Calculated properties

Within r2SCAN, RbNa$_2$AuO$_2$ [Pnnm] is found to have a theoretical density of 5.31 g/cc, an energy above the lowest-energy combination of other phases of -17 meV atom⁻¹ and an atomization energy per atom of 3.19 eV/atom.
BiTaO4 [Pnna] (temperature: 300) was studied in Boltzmann equation in r2SCAN, where its average κ$_L$ (r2SCAN, 300 K) equals 3.43 W m-1 K-1, its lattice thermal conductivity along the least conductive direction at 300 K (BTE, r2SCAN) equals 3.05 W m-1 K-1, its anisotropy factor κ$_{lat}$(max)/κ$_{lat}$(min) at T = 300 K from the BTE with the r2SCAN meta-GGA equals 1.36, its mean relative phonon linewidth at 300 K (r2SCAN) equals 2.8 % and its ratio of coherence conductivity κ$_c$ to total lattice thermal conductivity κ$_L$ at 300 K (BTE with the r2SCAN functional) equals 17 %.
rutile-type MnF$_2$ was studied in r2SCAN+U, where its r2SCAN+U BTE 4ph share of heat-carrying phonon scattering at T = 300 K equals 16 % and its MFP above which phonons contribute half of κ$_L$ at 300 K from the Boltzmann transport equation with r²SCAN+U equals 12.0 nm.
Sc$_2$Se$_3$ [R$\bar{3}$] was studied in PBEsol (remark: without LO-TO splitting), where its highest phonon wavenumber at q = 0 (without LO–TO splitting) equals 312 cm^-1.
CsSrBiO$_3$ [P3] (temperature: 300) was studied in r2SCAN, where its LTC in the direction of easiest heat flow at 300 K from the phonon Boltzmann equation at the r2SCAN level equals 1.85 W m-1 K-1, its average LTC at 300 K excluding isotope scattering, from r2SCAN Boltzmann transport calculations equals 1.47 W m-1 K-1, its four-phonon scattering fraction for heat-carrying modes at 300 K from the Boltzmann transport equation with r2SCAN equals 9 % and its phonon MFP at 50% of cumulative κ$_L$ at 300 K from the Boltzmann transport equation with r2SCAN equals 21.4 nm.
Within r2SCAN, NaLiW$_2$N$_2$F$_8$ [P$\bar{4}$] is found to have a theoretical density of 4.60 g/cc, an energy above the lowest-energy combination of other phases of 29 meV atom⁻¹ and an atomization energy per atom of 4.93 eV/atom.
CaPaP$_2$ [R$\bar{3}$m] was studied in r2SCAN, where its root-mean-square Fermi speed ⟨v_F²⟩^(1/2) equals 1.80 10⁵ m/s.
SnGeF4 [C2] was studied in HSE06, where its theoretical E$_g$ (direct) equals 4.64 eV.
Within r2SCAN, LiReGa2 [Fm-3m] is found to have an enthalpy of formation of 0.04 eV/atom.
KZnAs [P$\bar{6}$m2] was studied in evGW0, where its theoretical band gap E$_g$ equals 1.23 eV.
CsAgAu$_2$S$_2$ [C2/m] was studied in HSE06, where its theoretical E$_g$ (direct) equals 2.45 eV.
ZrNF [R$\bar{3}$m] was studied in r2SCAN+rVV10, where its enthalpy of formation equals -2.86 eV/atom.
Within r2SCAN+rVV10, Sc$_2$SnC [P6$_3$/mmc] is found to have a total magnetic moment per atom of 0.00 μ_B/atom.
Within r2SCAN, alpha-ZnP2O6 [C2/c] is found to have a mean atomic volume of 11.4 Å³ per atom. Measurements on ZnP2O6 (C2/c) find a volume of 11.31 Å³/atom (diffraction).
michenerite (BiPdTe) was studied in PBEsol, where its logarithmic average phonon frequency ω$_{log}$ equals 9.3 meV, its defect-free London length λ$_L$ equals 63 nm, its ξ$_{clean}$ equals 3104 nm and its twice the first moment of the Eliashberg function α²F(ω) equals 53 meV².
Within r2SCAN, Li$_2$IrN [P$\bar{3}$m1] is found to have a theoretical band gap E$_g$ of 0.00 eV.